Na4O3Sn (space group Cc, No. 9), -2.4% (100) biaxial strain | PBE0@PBE | calculated bandgap energy 3.4 eV
InGaPAs (space group P3m1), +1% biaxial strain in the (11-20) plane | PBE0@PBE | calculated bandgap energy 1.6 eV
wurtzite MgTe, -2.4% (0001) biaxial strain | HSEsol | calculated bandgap energy 3.1 eV; vs experiment: unstrained MgTe (β, wurtzite, P63mc): band gap 3.49 eV (direct)
PtSe8Sn3 (space group P-3m1, No. 164) | PBE0 | calculated bandgap energy 1.2 eV
Ta3NbRu4 (space group I4/mmm) | r2SCAN | calculated bandgap energy 0.0 eV
ordered Li2Mg0.5Zn0.5Si0.5Ge0.5O4 (space group Pm, No. 6) | HSE06 | calculated bandgap energy 5.7 eV
bromellite (BeO), +0.8% (10-10) biaxial strain | HSE06 | calculated bandgap energy 9.4 eV; vs experiment: unstrained BeO (bromellite, P63mc): band gap 10.2 eV
L12 Rh3Zr | PBEsol | calculated bandgap energy 0.0 eV
Hf2NbO8V (space group Cmm2, No. 35), uniaxial strain ∥ [100]: -3%, transverse dimensions constant | PBEsol | calculated bandgap energy 0.0 eV
defect chalcopyrite CdIn2Se4 | PBE | calculated bandgap energy 1.0 eV; vs experiment: band gap 1.3 eV (β, indirect, absorption edge)
CoCuNiPt (space group Pmmm, No. 47) | rev-vdW-DF2 | calculated bandgap energy 0.0 eV
ordered In0.5Ga0.5O (space group P-6m2, No. 187) | AM05 | calculated bandgap energy 0.0 eV
ReS4Se4Sn3 (space group P3m1, No. 156), pressurized to 4 GPa | PBE+D3(BJ) | calculated bandgap energy 0.0 eV
HgPb2SeTe2 (space group P3m1, No. 156) | PW91 | calculated bandgap energy 0.7 eV
antifluorite Li2O, pressurized to 4.5 GPa | HSE06@PBE | calculated bandgap energy 6.8 eV; vs experiment: Li2O (Fm-3m) at ambient pressure: band gap 8.0 eV
BiGaS3 (space group R3c), on the lattice of BiInS3 | PW91 | calculated bandgap energy 0.7 eV